DFT results

r2SCAN+rVV10 run on LaTaO2F4 (space group No. 12) finished: net spin moment = 0.00 μB per atom
r2SCAN+rVV10 run on HgGa3Te2 (space group P3m1) finished: theoretical density = 6.44 g cm⁻³, E_compound − E_competing phases = 152 meV atom⁻¹, cohesive energy (E_coh) = 2.60 eV/atom, density of states at the Fermi level = 0.35 per eV per atom
r2SCAN run on B1 BaS finished: V/N = 33.2 Å3/atom; vs experiment: volume 32.58 Å³/atom (diffraction)
PBE run on Rh2BeTe (space group P4/nmm) finished: net spin moment = 0.00 μB per atom
r2SCAN run on LaRu2Ge2 (space group No. 139) finished: net spin moment = 0.00 μB per atom
HSE06 run on RbYO2 (space group R-3m) finished: theoretical band gap = 5.17 eV
r2SCAN+rVV10 run on BaBiO2Br (space group No. 129) finished: formation energy from the elements = -2.04 eV/atom
r2SCAN run on La3ThCN3 (space group No. 221) finished: theoretical density = 7.84 g cm⁻³, E_compound − E_competing phases = 120 meV atom⁻¹, cohesive energy (E_coh) = 6.14 eV/atom, density of states at the Fermi level = 0.22 per eV per atom
VASP (PBEsol with hybrid band edges) run on zinc-doped GaSb containing 45 mol% GaAs, with a dopant concentration of 10^17.8 cm⁻³, after growth in 10^−1 bar of hydrogen at 450 °C and anion share 0.5 followed by annealing at 450 °C (remark: in holes, at the solubility limit) finished: log10 of the doping limit in cm⁻³ = 19.64
r2SCAN+rVV10, against HSE06's band edges run on ThSnI6 (space group P-31c), In on Sn's site finished: donor ionization energy = 2.29 eV, acceptor level above the VBM = 1.31 eV, energy separation between the deepest defect level and the nearest band edge = 1.31 eV
PBE run on TiC-gated stack of 2.1-nm-thick HfO2 on 0.7-nm-thick SiO2 with 3 N at the second atomic plane and with 3 of the O-plane sites and 4 of the contact-plane sites left empty finished: W_sep = 9.35 J m⁻²
r2SCAN run on Y3SnC (space group Pm-3m) finished: theoretical band gap = 0.00 eV
Our DFT code (r2SCAN) run on Al-doped 4H-SiC (10^17.8 cm⁻³) grown at 1400 °C with an anion share of 1 (remark: an upper limit) finished: log10 of the compensating charge density in cm⁻³ = 12
HSE06, with the vacuum from r2SCAN+rVV10 run on (0001) YSI surface (space group No. 166) finished: HSE06 ionization potential of the most stable surface = 6.48 eV, electron affinity χ calculated with HSE06 = 3.19 eV
B3LYP-D3(BJ) run on SnMe(NMe2)2(N1CCC1), 200 °C finished: E_saddle (oxide) = -0.63 eV, reaction energy ΔE on oxide = -0.78 eV
r2SCAN run on Al3As2P (space group No. 36) finished: net spin moment = 0.00 μB per atom
r2SCAN run on BaCa2Ti2H14 (space group No. 139) finished: net spin moment = 0.00 μB per atom
r2SCAN+rVV10 run on (11-1) CsNO2 surface (space group No. 8) finished: surface energy γ = 0.17 J m⁻²
r2SCAN+rVV10 run on Tl2O (space group No. 166) finished: theoretical lowest direct bandgap = 0.94 eV
vdW-DF-cx run on NaTi2S4 (space group No. 160) finished: net spin moment = 0.00 μB per atom
r2SCAN run on (0001) BaCaCu3 surface (space group No. 166) finished: surface energy γ = 0.29 J m⁻²
HSE06 run on TlBi (space group Pm-3m) finished: formation energy from the elements = 0.11 eV/atom
PBE run on NaTa3N5 (space group No. 63) finished: theoretical density = 9.81 g cm⁻³, E_compound − E_competing phases = 40 meV atom⁻¹, cohesive energy (E_coh) = 6.72 eV/atom, density of states at the Fermi level = 0.28 per eV per atom
r2SCAN+rVV10 run on ThZrTe6 (space group Pm) finished: theoretical density = 6.87 g cm⁻³, E_compound − E_competing phases = 39 meV atom⁻¹, cohesive energy (E_coh) = 4.37 eV/atom